1. La2YLuO6 (#156), (11-20) surface, d_slab = 7.6 Å: PBEsol ionization energy 4.16 eV
2. SiGe3H, sheet, with F for the outermost H: vdW-DF ionization energy 7.14 eV
3. CrF2 (P21/c), (010) surface, 4.6 Å film: PBE+U ionization energy 6.58 eV
4. InGaAl2N4 (I-4), (100) surface, 11.5 Å film: PBE ionization energy 4.76 eV
5. rhombohedral perovskite LaAlO3, (11-20) surface, d_slab = 8.0 Å: r2SCAN ionization energy 6.36 eV
6. AuBr (#138), 2D sheet, 2-layer stack: SCAN ionization energy 5.40 eV
7. Ga3Te2S, 2D sheet: revPBE+D3(BJ) ionization energy 5.40 eV
8. WS2, 2D sheet: RPBE ionization energy 5.63 eV
9. Zr2N2ClBr (#160), 2D sheet, 2-layer stack: SCAN (remark: doubtful) ionization energy 6.38 eV
10. orthorhombic GeS (Pnma), sheet, 1 layer: LDA ionization energy 5.14 eV; vs measured: GeS (orthorhombic layered, Pnma): ionisation energy 5.74 eV (XPS)
11. wurtzite InSb, (10-10) surface, d_slab = 8.1 Å: PBE ionization energy 4.60 eV; vs measured: InSb (F-43m): ionisation energy 4.77 eV (photothreshold)
12. PbS, (001) thin film, roughly 12 Å in thickness, outermost Pb sites occupied by Cd: r²SCAN+rVV10 ionization energy 4.97 eV
13. θ-Al2O3 (C2/m), (100) surface, 11.6 Å film: PBE ionization energy 6.93 eV
14. In2AlN3 (#36), (100) surface, d_slab = 10.3 Å: PBE ionization energy 5.15 eV
15. BiSbSTe2 (#160), 2D sheet, 2-layer stack: HSE06@PBE (remark: doubtful) ionization energy 4.48 eV
16. InGa2PAs2 (#44), (100) surface, d_slab = 6.1 Å: PBE ionization energy 4.91 eV
17. TiO2 (#62), (001) surface, d_slab = 13.5 Å: PBE ionization energy 6.61 eV; vs measured: TiO2 (P42/mnm): ionisation energy 7.57 eV (single crystal, (001) face, UPS work function plus XPS valence-band edge)
18. MgV2O6 (#12), (110) surface, d_slab = 12.7 Å: r2SCAN ionization energy 7.73 eV
19. InGaPSb (#156), (11-20) surface, d_slab = 8.4 Å: PBE ionization energy 4.83 eV
20. ScN, (001) film, about 11 Å thick, with Y for the outermost Sc: LAK ionization energy 2.50 eV
21. Al3PN2 (#36), (110) surface, d_slab = 10.1 Å: PBE ionization energy 5.62 eV
22. Zn2SSe (R3m), (11-20) surface, 5.8 Å film: RPBE ionization energy 5.69 eV
23. MgS (#186), (10-10) surface, d_slab = 6.9 Å: PBEsol ionization energy 6.24 eV
24. β-GaSe, 2D sheet, 4-layer stack: r²SCAN+D3(BJ) ionization energy 5.50 eV; vs measured: GaSe (phase not stated): ionisation energy 5.4 eV